Calculated properties

Within DFT-PBEsol, B5P2AsBi2 in C2, monoclinic (at 5 GPa) is found to have an atomic volume of 14 Å^3/atom. Within r²SCAN+D3(BJ), Ta5Pt in C2/m is found to have an atomic volume of 17 Å^3/atom. In the lab, BaNbO3 (Pm-3m) at ambient pressure shows a volume of 13.18 Å³/atom (diffraction). cubic perovskite BaNbO3 in Pm-3m, cubic (at 10 GPa) was studied in DFT-r2SCAN, where its atomic volume equals 13 Å^3/atom. Within r²SCAN+rVV10, AgInGe2O6 in R3, rhombohedral is found to have an atomic volume of 10 Å^3/atom. Within DFT-PBEsol, Cd2Zn2S3Te in R3m, rhombohedral (-1% biaxial strain in the (0001) plane) is found to have an atomic volume of 24 Å^3/atom. Al2PSb in R3m, rhombohedral (at 3 GPa) was studied in MS-B86bl, where its atomic volume equals 24 Å^3/atom. Within DFT-r2SCAN, CsRb2At3 in P-3m1, trigonal (-0.5% biaxial strain in the (0001) plane) is found to have an atomic volume of 57 Å^3/atom. In2STe2 in Imm2, orthorhombic was studied in WC, where its atomic volume equals 32 Å^3/atom. Experiment gives TeSbI (C2/m) a volume of 34.63 Å³/atom (diffraction). Within HSE06+D3(BJ), TeSbI in P21/m, monoclinic is found to have an atomic volume of 34 Å^3/atom. Within DFT-r2SCAN, Mg2S3O in P21, monoclinic is found to have an atomic volume of 16 Å^3/atom. Within PET-OMat-S (machine-learned potential), TaPtAl in F-43m, cubic is found to have an atomic volume of 19 Å^3/atom. CaCdGe in P4/nmm, tetragonal was studied in PET-OMat-S (machine-learned potential), where its atomic volume equals 24 Å^3/atom.